| Crystal | Symmetry | Case | Functional | Remark | Result | lab value |
|---|---|---|---|---|---|---|
| scandium indium nitride (ScInN2) | R-3m | - | PBEsol | - | effective mass of electrons 0.69 m_e | - |
| wurtzite BP | - | - | PBEsol | - | incompressibility 170 GPa | BP (F-43m): bulk modulus = 172 GPa |
| AlH3 | R-3c | +2% biaxial strain in the (10-10) plane, other dimensions held | PBEsol | - | energy difference ΔE with respect to the unstrained lattice 1.310 meV per atom; average in-plane stress (tensile positive) 2.413 GPa | - |
| antifluorite Li2Te | Fm-3m | -1.2% uniaxial strain along [111] | PBEsol | - | cell parameter a 6.432 Å; mass density 3.531 g cm⁻³; ⟨d_NN⟩ 2.770 Å; shortest Li nearest-neighbour distance 2.770 Å; distance from lithium to the furthest atom in its first coordination sphere 2.790 Å; mean ε_trans 0.239 % | unstrained Li2Te (fluorite, Fm-3m): a = 6.5 Å (X-ray diffraction), density = 3.39 g/cm³ (X-ray) |
| In | I4/mmm | +2% axial strain in the [100] direction | PET-OMAD-S (machine-learned potential) | - | mean atomic volume 26 Å³/atom | unstrained In (I4/mmm): volume = 26.02 Å³/atom (diffraction) |
| Cd2SSe | P-4m2 | (001) plane strained biaxially by -0.8% | PBE | - | mean atomic volume 28 Å³/atom | - |
| hexagonal NbB2 | - | - | PBEsol | - | DOS within ~0.2 eV of E_F 0.336 states/eV per atom; average v_F 8.287 10⁵ m/s; Voigt–Reuss–Hill shear modulus 220.0 GPa; polycrystalline Young's modulus (Hill) 531.4 GPa; c11 619.6 GPa; c12 123.8 GPa | Young's modulus = 637 GPa (298 K) |
| cubic RbZnF3 | - | - | GW (G₀W₀@PBE) | - | calculated E_g 7.4 eV | - |
| wurtzite ZnS | - | (0001) plane strained biaxially by +3% | PBEsol | - | mean atomic volume 20 Å³/atom | unstrained ZnS (P63mc): volume = 19.81 Å³/atom (diffraction) |
| iron arsenide (FeAs2) | Pnnm | under an applied pressure of 10 GPa | PBEsol | without LO-TO splitting | highest Γ-point phonon frequency 378 cm-1 | - |
| gallium aluminum nitride (GaAl3N4) | P-4m2 | ε = +3% along [001], all other strain components zero | PBEsol | - | calculated E_g 3.0 eV | GaAl3N4 (alloy, P63mc): band gap = 5.2 eV (film, doped, 295 K, photoluminescence) |
| beryllium cadmium zinc telluride (BeCdZnTe3) | P3m1 | - | TASK | - | effective mass of electrons 0.18 m_e | - |
| wurtzite BeTe | P6_3mc | - | PET-OMat-S (machine-learned potential) | - | average κ_L at room temperature 60.41 W m-1 K-1; lattice contribution to the thermal conductivity normal to the c axis at room temperature 61.57 W m-1 K-1; phonon thermal conductivity along the c-axis at room temperature 58.10 W m-1 K-1; direction-averaged lattice contribution to the thermal conductivity at room temperature with every element isotopically pure 114.8 W m-1 K-1 | - |
| Ti-Ta-Ru compound Ti2TaRu3 | P4/mmm | - | PET-OMat-S (machine-learned potential) | without LO-TO splitting | highest Γ-point phonon frequency 309 cm-1 | - |
| α-Ta | - | - | PBEsol | - | DOS within ~0.4 eV of E_F 1.273 states/eV per atom; directionally averaged bare plasma frequency 9.101 eV; ρ_0λ averaged over transport directions 4.124 10⁻¹⁶ Ω m² | plasma energy = 7.2 eV (295 K, Drude fit) |
| Ir-Cu-Al compound IrCuAl2 | P4/mmm | - | r2SCAN | - | cell parameter a 2.965 Å; unit-cell edge length c 5.990 Å; mass density 9.764 g cm⁻³; ⟨d_NN⟩ 2.569 Å | - |